HSE06 predicts that ilmenite TiNiO3 (R-3) (remark: not the ground state) has a calculated electronic band gap of 4.1 eV.
HSE06 gives Hg1 Mg3 S3 Se1 (Cm) a calculated electronic band gap of 2.5 eV.
Experiment gives InSe (phase not stated) a band gap of 1.2 eV (approximate). DSH gives indium monoselenide (C2/m) a calculated electronic band gap of 2.1 eV.
HSE06 gives magnesium indium sulfide (P-42m) a calculated electronic band gap of 2.8 eV.
SCAN+rVV10 gives La1 S4 Sc3 (Pm-3m) (biaxially strained by -1.5% in the (001) plane) a calculated electronic band gap of 0.0 eV.
HSEsol gives NbTaWMo (Pmmm) a calculated electronic band gap of 0.0 eV.
r2SCAN gives Ba1 Mg2 O3 (Immm) a calculated electronic band gap of 3.7 eV.
HSE06 predicts that Ga1 Zn1 Zr6 (P-6m2) has a calculated electronic band gap of 0.0 eV.
HSE06+D3(BJ) gives Mo3 S2 Se1 Te3 (Cm) a calculated electronic band gap of 1.2 eV.
optB86b-vdW predicts that Ba2 Ge3 Mg4 Si1 Sr2 (I4mm) has a calculated electronic band gap of 0.0 eV.
HSEsol gives Hf1 Pt1 Se6 Zr1 (P3m1) (+2.25% [11-20]/[1-100] shear strain) a calculated electronic band gap of 0.5 eV.
When LaBS3 (Pna21) is measured, the band gap is 2.9 eV (powder, diffuse reflectance). r2SCAN predicts that LaBS3 (C2/m) has a calculated electronic band gap of 2.3 eV.